compound  space group  system  theory  remark  result  expt.
Cu2BiSbS4  P2_1/m, #11  -  PBE+D3(BJ)  -  unit cell dimension a 6.091 Å; unit cell dimension b 3.830 Å; lattice constant c 14.23 Å; density ρ 5.863 g cm⁻³; average distance from each atom to its closest neighbor 2.346 Å; lattice angle β of the conventional cell 90.13 deg  -
Sr2AlTaO6  P4/mmm  -  DFT (PBEsol)  -  E_f -3.1 eV/atom  -
HfSSe  P3m1, #156  -  r²SCAN+D3(BJ)-ATM  -  theoretical smallest direct gap 1.935 eV  -
YAlO3  R-3  -  DFT (PBEsol)  -  unit cell dimension a 5.213 Å; lattice constant c 14.29 Å; density ρ 4.856 g cm⁻³; average distance from each atom to its closest neighbor 1.971 Å; d_min(Y–first shell) 2.165 Å; longest Y bond length in the first coordination shell 2.370 Å  YAlO3 (orthorhombic, Pnma): density = 5.35 g/cm³ (single crystal, undoped)
PbGe2Se3  P-3m1, #164  -  PET-MAD-S 1.6 (machine-learned potential)  -  c44 48.09 GPa; Poisson's ratio (Voigt–Reuss–Hill average) 0.257; polycrystalline longitudinal sound velocity 3.865 km s⁻¹; transverse sound velocity v_t of the polycrystalline aggregate 2.211 km s⁻¹; elastic-constant Debye temperature T_D 250.9 K  -
Li4Sb3Br3  Cm, #8  -  DFT (PBEsol)  -  unit cell dimension a 6.628 Å; unit cell dimension b 7.004 Å; lattice constant c 12.28 Å; density ρ 3.776 g cm⁻³; average distance from each atom to its closest neighbor 2.612 Å; lattice angle β of the conventional cell 102.5 deg  -
AgCu3As4S4  Pm, #6  -  DFT (PBEsol)  -  d_min(Cu–first shell) 2.254 Å; longest Cu bond length in the first coordination shell 2.396 Å  -
Zr2GeSiO8  I-4  -  DFT (PBE)  doubtful  hole effective mass (harmonic mean over directions) 1.570 m₀  -
ZrCrS2  Pmm2, #25  -  DFT (PBE)  not the ground state  magnetic moment 0.5 μB/atom  -
ordered Zr1.5Ti0.5N  Imma, #74  Ima2 ordering  PET-MAD-S 1.6 (machine-learned potential)  -  V/N 15 Å³ per atom  -
ordered Ni2Ge0.5Si0.5  P-6m2, #187  at a pressure of 9 GPa  r2SCAN meta-GGA  -  electronic density of states near the Fermi level (within about 0.2 eV) 0.549 states/eV per atom  -
W3Nb  Cmmm  -  WC  -  electronic density of states near the Fermi level (within about 0.2 eV) 0.400 states/eV per atom; mean magnitude of the group velocity on the Fermi surface 7.444 10⁵ m/s  -
Ge2SiN4  P21/m  +3% biaxial strain in the (001) plane  DFT-LDA  doubtful  E_strained − E_unstrained 24.15 meV/atom  -
ordered Ba0.5Sr0.5HfS3  P-6m2, #187  -  MACE-MPA-0 (machine-learned potential)  without LO-TO splitting  highest Γ-point phonon frequency 373 cm⁻¹  -
ordered GaTe0.5Se0.5  R3m, #160  +2.25% uniaxial strain parallel to [1-100]  PET-OMat-S+D3(BJ) (machine-learned potential)  -  lowest zone-centre optic mode frequency (negative when imaginary) 45.35 cm⁻¹  -
BaAlBO3F2  P-62c  +1.5% uniaxial strain along [0001]  r2SCAN meta-GGA  -  unit cell dimension a 4.876 Å; lattice constant c 9.486 Å; density ρ 4.439 g cm⁻³; average distance from each atom to its closest neighbor 1.730 Å; d_min(O–first shell) 1.374 Å; longest O bond length in the first coordination shell 1.374 Å  unstrained BaAlBO3F2 (P-62c): a = 4.888, c = 9.403 Å (single crystal, 296 K, single-crystal X-ray diffraction)
tetragonal PbTiO3  P4mm  +2% biaxial strain in the (001) plane, other dimensions held  DFT (PBEsol)  without LO-TO splitting  highest Γ-point phonon frequency 663 cm⁻¹  unstrained PbTiO3 (tetragonal perovskite, P4mm): highest zone-centre phonon = 626.8 cm⁻¹ (ceramic, 300 K, unpolarised Raman)
3C-SiC  -  +2.4% uniaxial strain parallel to [001]  GW (G0W0 from LDA)  -  theoretical smallest direct gap 5.679 eV  unstrained SiC (cubic, F-43m): smallest direct gap = 6.0 eV (300 K)
NbMo3S7Se  P3m1, #156  -  GFN1-xTB (tight binding)  doubtful: it relaxed to a cell whose proportions differ from the given one's by over 8%; without LO-TO splitting  highest Γ-point phonon frequency 406 cm⁻¹  -
In6Se5S  -  2D sheet, uniaxial strain of +2% parallel to the shortest primitive vector  PBE+D3(BJ)  doubtful  VBM depth below vacuum 5.8 eV  -
ordered Hf0.5Ti0.5Se2  Cmmm, #65  uniaxial strain ∥ [100]: +4.5%, transverse dimensions constant  DFT-LDA  -  electronic density of states near the Fermi level (within about 0.2 eV) 0.146 states/eV per atom; E_strained − E_unstrained 24.58 meV/atom; uniaxial stress σ (positive in tension) 7.046 GPa  -
AlInO3  R-3c  -  DFT (PBEsol)  -  E_f -2.3 eV/atom  -
Sn3GeO8  C2/m  -  DFT (PBEsol)  -  electron effective mass 0.18 m₀  -
BaCdPF  P4/nmm, #129  -  DFT-LDA  -  density ρ 5.973 g cm⁻³; average distance from each atom to its closest neighbor 2.624 Å; unit cell dimension a 4.253 Å; lattice constant c 9.213 Å; average of the 4 shortest interatomic distances from the P site 2.663 Å  a = 4.33 Å (powder)